First-principles data

HSE06@PBE gives Hf3SiO8 (Immm) (under biaxial strain of -2.25% in the (100) plane, other dimensions fixed) a calculated minimum direct energy gap of 4.708 eV.
In the lab, GeO2 (rutile, P42/mnm) shows a band gap of 4.68 eV. HSE06@PBE gives alpha-PbO2-type germanium dioxide (Pbcn) a calculated minimum direct energy gap of 3.127 eV.
PW91 gives antifluorite sodium telluride (ε_[111] = +0.8%, uniaxial) a calculated minimum direct energy gap of 2.029 eV.
GGA-PBEsol predicts that a two-dimensional crystal of ZnH2O2 has a calculated minimum direct energy gap of 2.206 eV.
GGA-PBEsol gives LuScB2S6 (R-3) a calculated minimum direct energy gap of 1.963 eV.
HSE06@PBE gives CaSnZr2O6 (Pmm2) (in the SrSnZr2O6 lattice) a calculated minimum direct energy gap of 4.038 eV.
In the lab, unstrained HfO2 (monoclinic, P21/c) shows a smallest direct gap of 5.61 eV (powder, 300 K, diffuse reflectance). GGA-PBE predicts that HfO2 (P42/nmc) (+2% biaxial strain in the (001) plane, other dimensions held) has a calculated minimum direct energy gap of 4.449 eV.
As measured, Al0.5In0.5N (alloy, wurtzite, P63mc) has an optical gap of 2.56 eV (film, sputtered on sapphire, degenerate n-type 10^20-10^21 cm-3, Burstein-Moss shifted). B3PW91 predicts that AlInN2 (P-6m2) has a calculated minimum direct energy gap of 1.371 eV.